Computed values

crystal & space group & case & method & computed electronic band gap [eV] & experiment \\
\hline
NiCr2SnO6 & R3 & - & DFT-HSE06 & 4.2 & - \\
In5AlP6 & Pm & - & DFT-HSE06 & 1.7 & - \\
Fe2Co3Pd4 & C2/m & - & HISS & 0.0 & - \\
monoclinic YCuSTe & P21/c, No. 14 & +1.5% [010]/[100] shear strain & DFT-HSE06 & 1.2 & - \\
rhombohedral intermetallic MnFeCo4Ga2 & R-3m, No. 166 & ordered R-3m structure with 50% unlike-atom pairs & r²SCAN+rVV10 & 0.0 & - \\
orthorhombic GeSi5 & C222, No. 21 & - & PBE0 & 1.7 & - \\
TaNbAsP & Cm & +4.5% shear strain between [100] and [010] & DFT-r2SCAN & 0.0 & - \\
C40 VSi2 & P6222 & +2% uniaxial strain along [0001] & DFT-HSE06 & 0.0 & unstrained VSi2 (P6222): band gap = 0 eV (a metal, no gap) \\
tetragonal intermetallic TaPt7 & I4/mmm, No. 139 & - & DFT-PBEsol & 0.0 & - \\
rhombohedral In2Ga2Al3As7 (indium gallium aluminum arsenide) & R3m, No. 160 & lattice parameters set to In2Ga2Al3P7 values & DFT-r2SCAN & 1.0 & - \\
rhombohedral intermetallic Ag8In3Sn & R3m, No. 160 & +2% [0001] uniaxial strain & DFT-HSE06 & 0.0 & - \\
rhombohedral Cr2ZnC (chromium zinc carbide) & R-3m, No. 166 & - & DFT-r2SCAN & 0.0 & - \\
tetragonal intermetallic Nb2VCr & P4/mmm, No. 123 & - & AM05 & 0.0 & - \\
orthorhombic Cd2Zn2SeTe3 & Amm2, No. 38 & - & HSEsol & 1.2 & - \\
monoclinic LiAlSiGeO6 & P2, No. 3 & +0.5% biaxial strain parallel to (010) & LAK & 4.8 & - \\
Pt5Ru2Al7 & Cmmm & - & DFT-PBEsol & 0.0 & - \\
Ba5Sr3Ca2Zn2 & I4mm & I4mm order with 47% unlike pairs & HSE12s+SOC & 0.0 & - \\
tetragonal Ga7AsSb6 & I-4m2, No. 119 & lattice parameters set to In7AsSb6 values & DFT-HSE06 & 0.0 & - \\
monoclinic C7H8N4Te & P21, No. 4 & - & BEEF-vdW & 1.6 & - \\
rhombohedral BeCd3S2Se2 & R3m, No. 160 & - & DFT-r2SCAN & 1.3 & - \\
monoclinic HfZr5C6 (hafnium zirconium carbide) & C2/m, No. 12 & - & DFT-HSE06 & 0.0 & - \\
anticotunnite Li2O & - & - & DD-PBE0 & 8.9 & Li2O (Fm-3m): band gap = 8.0 eV (single crystal) \\
tetragonal SrPbMo2O8 (strontium lead molybdenum oxide) & I-4, No. 82 & -0.8% [001] uniaxial strain & DFT-r2SCAN & 3.3 & - \\
hexagonal CsRbLa2O4 (cesium rubidium lanthanum oxide) & P-6m2, No. 187 & -3% [1-100] uniaxial strain & DFT-HSE06 & 4.3 & - \\
tetragonal BaF2 (barium fluoride) & P4/nmm, No. 129 & - & DFT (LDA) & 6.3 & BaF2 (Fm-3m): band gap = 10.6 eV (probably a direct gap, at 298 K, by two-photon absorption) \\
Mg2PbCl6 & P-31m & -1.5% biaxial strain in the (0001) plane & DFT (LDA) & 3.9 & - \\
SnGe3 & P-4m2 & - & DFT-PBEsol & 0.0 & - \\
C6H22Br4N2Sn & P-1 & at 1 GPa & HSE06+D3(BJ) & 5.2 & - \\
PdPtB & P2/m & +2.25% biaxial strain in the (001) plane & r²SCAN+SOC & 0.0 & - \\
hexagonal Sc2O3 (scandium oxide) & P63/mmc, No. 194 & - & LDA+U & 2.9 & Sc2O3 (Ia-3): band gap = 5.7 eV \\
VAg8 & I4/mmm & spins ferromagnetic & DFT (LDA) & 0.0 & - \\
orthorhombic intermetallic Rh3NiAl6 & Amm2, No. 38 & - & r²SCAN+rVV10 & 0.0 & - \\